DFT results

AlKH₄ in P4/mmm was studied in HSE, where its theoretical energy gap equals 3.6 eV. Ga₂HgSe₃ in P2₁/m was studied in r²SCAN, where its theoretical energy gap equals 1.3 eV. HgLi₂GeSe₄ in I4̄2m was studied in HSE, where its theoretical energy gap equals 1.9 eV. As measured, HgLi2GeSe4 (orthorhombic, Pmn21) has a band gap of 2.27 eV. Sr₂P₄O₁₂·6H₂O in P1̄ was studied in HSE, where its theoretical energy gap equals 7.5 eV. Within HSE, Sn₂MgO₅ in C2/c is found to have a theoretical energy gap of 3.8 eV. Within DD-r²SCANH with spin-orbit coupling, AlMg₂AgSe₄ in Pmn2₁ is found to have a theoretical energy gap of 3.6 eV. Within r²SCANh, wurtz-stannite MgCu₂SiSe₄ is found to have a theoretical energy gap of 2.1 eV. MoNd₂Te₄O₁₄ in P1̄ was studied in HSE (remark: 4f levels left out), where its theoretical energy gap equals 4.3 eV. Within r²SCAN, SnAgEr in P6̄2m (remark: 4f levels left out) is found to have a theoretical energy gap of 0.0 eV. NiMgGe in Pnma was studied in r²SCAN, where its theoretical energy gap equals 0.0 eV. Within HSE, MnPt2Se6 in P-31m is found to have a theoretical energy gap of 0.5 eV. barium tetragermanate-type BaSi₄O₉ in P321 was studied in HSE, where its theoretical energy gap equals 6.5 eV. Zn3In2Te6 in R3 was studied in r²SCAN, where its theoretical energy gap equals 1.2 eV. Within HSE, La3InO6 in Cmc21 is found to have a theoretical energy gap of 4.3 eV. ZnMn₂Ti₃P₆O₂₄ in R3 was studied in HSE, where its theoretical energy gap equals 3.7 eV. Hf₂Ag₃F₁₄ in P1̄ was studied in HSE, where its theoretical energy gap equals 2.9 eV. Within HSE, Ca3(PO4)2 in R-3m is found to have a theoretical energy gap of 7.5 eV. orthorhombic NbBiO₄ was studied in HSE, where its theoretical energy gap equals 4.3 eV. Experimentally, it has an optical gap of 3.08 eV (at an unstated temperature, by diffuse reflectance, on a polycrystal). Within HSE, Bi2Ga4O9 in Pbam is found to have a theoretical energy gap of 4.2 eV. Measurements on it find a band gap of 2.75 eV (powder). Within HSE, V₄SrO₉ in P4/n is found to have a theoretical energy gap of 4.0 eV. MgCrO4 in C2/m was studied in HSE, where its theoretical energy gap equals 3.8 eV. Within GW (G₀W₀@r²SCAN), monoclinic BaBiO3 in C2/m is found to have a theoretical energy gap of 0.8 eV. Within r²SCAN, Ni₅Lu in P6/mmm is found to have a theoretical energy gap of 0.0 eV. InCaO₂Cl in C2/m was studied in r²SCAN, where its theoretical energy gap equals 3.4 eV. Within HSE, CsS4 in Pbcm is found to have a theoretical energy gap of 2.2 eV. Zr₃Y₄O₁₂ in P1 (nonmagnetic calculation) was studied in r²SCAN, where its theoretical energy gap equals 4.8 eV. MgSb₂Se₄ in Cmc2₁ was studied in HSE, where its theoretical energy gap equals 1.6 eV. Within HSE, murdochite-type MnNi₆O₈ is found to have a theoretical energy gap of 3.6 eV. Within HSE, double perovskite Ca₃TeO₆ is found to have a theoretical energy gap of 5.5 eV. Ca₃Li₄Si₂N₆ in C2/m was studied in r²SCAN, where its theoretical energy gap equals 2.8 eV. Within r²SCANh, ZnCuKTe₂ in I4̄m2 is found to have a theoretical energy gap of 1.9 eV. tetragonal HfSrO₃ was studied in HSE, where its theoretical energy gap equals 5.7 eV. Measurements on HfSrO3 (cubic perovskite, Pm-3m) find a band gap of 6.1 eV.